DFT (PBE) gives a neutral germanium vacancy (VGe) (site 2 of 4) in trigonal Ge4 Si1 Sn3 in P3m1 (supercell size: 32 atoms, reference: pure elements) a formation energy of 1.40 eV. DFT (PBEsol) predicts that a neutral native nitrogen interstitial (N_i) in hexagonal MoN (molybdenum mononitride) in P6_3/mmc (N-rich environment, 32 atoms per supercell) has a formation energy of 3.02 eV. DFT (PBE) gives a (10-10) slab of hcp cobalt metal (6.5 Å slab) a work function of 4.71 eV. In experiments on Co (P63/mmc), the work function is 5 eV (UPS). r2SCAN meta-GGA predicts that the (100) surface of CaN2 in I4/mmm (5.3 Å film) has a density of states within about 0.2 eV of the Fermi level of 0.608 states/eV per atom. HSE06@PBE gives a nanosheet of monoclinic Ga1 In5 Se4 Te2 in Cm (1L) a theoretical band gap of 1.74 eV. r2SCAN meta-GGA predicts that the (001) surface of CdSb in Pbca (8.7 Å film) has an electron affinity of 3.71 eV. DFT (PBE) gives a neutral indium vacancy (VIn) in a sheet of Ga1 In1 Se1 Te1 (supercell size: 36 atoms, reference: pure elements) (remark: doubtful: it includes the strain energy of another functional's geometry) a formation energy of 1.85 eV. DFT (PBEsol) gives silicon replacing antimony (SiSb) in rhombohedral Al4 As2 P1 Sb1 in R3m (1 in every 4 substituted) (remark: doubtful: the moment doesn't fit the electron count, so bands are partly filled on this k-mesh) a theoretical gap between filled and empty levels of 0.000 eV. DFT-LDA predicts that nickel replacing silver (NiAg) (next to 12 Ag) in cubic Ag7 Li1 in Fm-3m (1 in every 28 substituted) has a density of states within about 0.4 eV of the Fermi level of 0.314 states/eV per atom. WC predicts that tetragonal Hg1 In2 Te4 in I-42m has an elastic constant C44 of 20.06 GPa, a Poisson's ratio (Hill average) of 0.297, a longitudinal speed of sound in a polycrystal of 2.867 km/s, a transverse speed of sound in a polycrystal of 1.541 km/s and an elastic Debye temperature of 157.5 K. Experiment gives Hg1 In2 Te4 (I-42m) a C44 of 21.4 GPa (defect stannite, single crystal, 77 K, ultrasonic). DFT (PBEsol) predicts that a (11-20) slab of hexagonal N2 Nb1 Zr1 in P-6m2 (6.1 Å slab) has a theoretical band gap of 0.00 eV. DFT (PBE) predicts that a (10-10) slab of hcp elemental ruthenium (9.4 Å slab) has a work function of 4.75 eV. In the lab, it shows a work function of 4.6 eV (single crystal, (10-10) face, recommended from several methods). rev-vdW-DF2 predicts that In3Se2S in Cm has a mean electron effective mass of 0.08 electron masses. DFT-LDA predicts that a (001) slab of monoclinic Ca1 Mg1 O4 in P2_1/c (10.3 Å slab) has an electron affinity of 1.85 eV. DFT (PBEsol) predicts that indium replacing cadmium (InCd) in a sheet of CdCl2 (cadmium dichloride) (25% In substitution) has a theoretical widest gap near the Fermi level of 2.468 eV and a theoretical gap between filled and empty levels of 0.000 eV. LAK predicts that trigonal C1 Ge1 Si2 in P3m1 (remark: doubtful) has a density of states within about 0.4 eV of the Fermi level of 0.104 states/eV per atom.